Computed values

Q: What does GW (G0W0@PBE) give for boron nitride (BN) (space group Fmm2, orthorhombic) (+1.2% uniaxial strain along [100])?
A: The theoretical Eg is 5.01 eV.
When unstrained BN (phase not stated) is measured, the band gap is 6.4 eV (300 K, indirect).

Task: estimate the DFT (PBE) result for Ba2RuSnO6 (barium ruthenium tin oxide) (space group Fm-3m, cubic).
Answer: theoretical Eg 0.00 eV

Q: What does AM05 give for Ba2ZrTiO6 (barium zirconium titanium oxide) (space group Fm-3m, cubic) (started as R3m)?
A: The theoretical Eg is 2.31 eV.
Experimentally, Ba2ZrTiO6 (alloy, Pm-3m) has a band gap of 3.3 eV (diffuse reflectance).

Task: estimate the HSE06@PBE result for SSe3W2 (space group P-6m2, hexagonal) (-2% uniaxial strain along [11-20]).
Answer: theoretical Eg 0.97 eV

Q: What does hybrid DFT (HSE06) give for LiScS2 (space group R-3m) (-3% biaxial strain in the (0001) plane)?
A: The theoretical Eg is 2.06 eV.

Q: What does HSE06@PBE give for GaBiO4 (gallium bismuth oxide) (space group P3_121, trigonal) (-1.5% biaxial strain in the (0001) plane)?
A: The theoretical Eg is 2.33 eV.

Task: estimate the HSE06@PBE result for TaNbO5 (tantalum niobium oxide) (space group Pm, monoclinic) (-1% uniaxial strain along [001]).
Answer: theoretical Eg 3.73 eV

Task: estimate the PBE0 result for KScBr4 (potassium scandium bromide) (space group Cmmm, orthorhombic).
Answer: theoretical Eg 4.53 eV

Task: estimate the HSE06@PBE result for As2CdMgO7 (space group C2, monoclinic) (on the lattice of MgZnAs2O7).
Answer: theoretical Eg 4.11 eV

Task: estimate the DFT (PBEsol) result for Cu3In2GaO6 (copper indium gallium oxide) (space group P-3m1, trigonal).
Answer: theoretical Eg 0.40 eV

Q: What does HSE06@PBE give for Bi2GeS7Sb2 (space group P-3m1, trigonal)?
A: The theoretical Eg is 0.86 eV.

Q: What does DFT (PBE) give for HgSTeZn (space group R3m, rhombohedral) (at 8 GPa)?
A: The theoretical Eg is 0.00 eV.

Task: estimate the HSEsol result for NaI (space group Fm-3m) (-4.5% uniaxial strain along [111], other dimensions held).
Answer: theoretical Eg 4.62 eV
Measurements on unstrained NaI (Fm-3m) find a band gap of 5.8 eV.

Q: What does HSE06@PBE give for B3 silver bromide (+1% biaxial strain in the (001) plane)?
A: The theoretical Eg is 2.39 eV.
When unstrained AgBr (NaCl structure, Fm-3m) is measured, the band gap is 2.68 eV (indirect, at low temperature).

Q: What does MS2 give for intermetallic AgCu2In (space group F-43m, cubic) (at 6 GPa)?
A: The theoretical Eg is 0.00 eV.

Q: What does DFT (PBEsol) give for silver aluminate (AgAlO2) (space group P6_3/mmc, hexagonal) (+4.5% biaxial strain in the (0001) plane, other dimensions held)?
A: The theoretical Eg is 1.45 eV.
In experiments on unstrained AgAlO2 (β, cristobalite type), the band gap is 2.95 eV.

Q: What does hybrid DFT (HSE06) give for GeSi2 (space group P-3m1, trigonal) (-1.2% biaxial strain in the (0001) plane)?
A: The theoretical Eg is 0.86 eV.

Task: estimate the DFT-LDA result for CsKPdF6 (cesium potassium palladium fluoride) (space group F-43m, cubic).
Answer: theoretical Eg 2.19 eV

Task: estimate the r2SCAN+rVV10 result for Mo2S3Se5W2 (space group Cm, monoclinic).
Answer: theoretical Eg 0.95 eV

Q: What does hybrid DFT (HSE06) give for GeS2Sn (space group Cmc2_1, orthorhombic)?
A: The theoretical Eg is 1.30 eV.

Q: What does HSEsol give for Ge3O8W (space group C2, monoclinic) (on the lattice of WSi3O8)?
A: The theoretical Eg is 2.09 eV.

Task: estimate the hybrid DFT (HSE06) result for ScIn2AlO6 (scandium indium aluminum oxide) (space group R3, rhombohedral) (at 10 GPa).
Answer: theoretical Eg 4.90 eV

Task: estimate the DFT (PBE) result for Li2CdZnP2 (lithium cadmium zinc phosphide) (space group R3m, rhombohedral) (-4.5% uniaxial strain along [1-100], other dimensions held).
Answer: theoretical Eg 0.91 eV

Task: estimate the optB86b-vdW result for MnNiCl4 (manganese nickel chloride) (space group P4/nbm, tetragonal).
Answer: theoretical Eg 0.00 eV

Task: estimate the optB88-vdW result for ZrSSe (space group R3m).
Answer: theoretical Eg 0.19 eV
Experiment gives ZrSSe (alloy, P-3m1) a band gap of 1.32 eV (optical absorption).

Q: What does HSE06@PBE give for KInS2 (potassium indium sulfide) (space group I-42d, tetragonal)?
A: The theoretical Eg is 2.90 eV.

Q: What does DFT-LDA give for S3Se3Sn2Ti (space group P3m1, trigonal)?
A: The theoretical Eg is 0.00 eV.

Task: estimate the DFT (PBE) result for BeZnO2 (beryllium zinc oxide) (space group P3m1, trigonal) (+1.5% biaxial strain in the (0001) plane).
Answer: theoretical Eg 2.20 eV

Q: What does mBJ give for GeO6SrTi2 (space group P4/mmm, tetragonal) (at 6 GPa)?
A: The theoretical Eg is 2.92 eV.

Task: estimate the DFT (PBEsol) result for aluminum arsenide (AlAs) (space group F-43m, cubic) (on the lattice of AlP).
Answer: theoretical Eg 1.13 eV
Measurements on unstrained AlAs (F-43m) find a band gap of 2.16 eV.

Task: estimate the HSE06@PBE result for TlSe-type thallium indium ditelluride (+4.5% shear strain between [100] and [001]).
Answer: theoretical Eg 1.03 eV
Experimentally, unstrained TlInTe2 (I4/mcm) has a band gap of 0.86 eV (indirect).

Q: What does HSE06@PBE give for GaAlS3 (gallium aluminum sulfide) (space group Cm, monoclinic)?
A: The theoretical Eg is 2.28 eV.